Crystal	Space group	Case	Functional	V/N [Å³ per atom]	lab value
Hf2 O8 Si1 Sn1	I-4m2	(100) in-plane biaxial strain of +4.5%	DFT (PBEsol)	12.6	-
Al2 C1 Hf4 N1	P-3m1	-	PET-OMat-S (machine-learned potential)	16.3	-
La2TiFeO6	R-3	-1% biaxial strain in the (0001) plane	SevenNet-l3i5 (machine-learned potential)	12.6	-
Ni5 Pd3	Pm	-	DFT (PBEsol)	12.2	-
Cu1 K1 O3 Y1	Imm2	-	r2SCAN meta-GGA	13.3	-
orthorhombic Ti3Sn	-	-	r2SCAN meta-GGA	17.8	-
zirconium germanate (ZrGeO4)	Pmmm	-	rigid-ion Morse (force field)	11.2	ZrGeO4 (I41/a): volume = 10.41 Å³/atom (diffraction)
Ag1 Ge1 N1	P63mc	-	DFT (PBE)	14.6	-
TiPtS2Se2	P3m1	-	PBE+D3(BJ)	20.1	-
PdAg3Cu2Sn2	Pm	+1% biaxial strain in the (100) plane	DFT (PBEsol)	16.5	-
Bi3SbTe6	Pm	-	PBE+D3(BJ)	33.2	-
Sn3Ge3Se3TeS2	Amm2	at 1 GPa	DFT (PBEsol)	23.6	-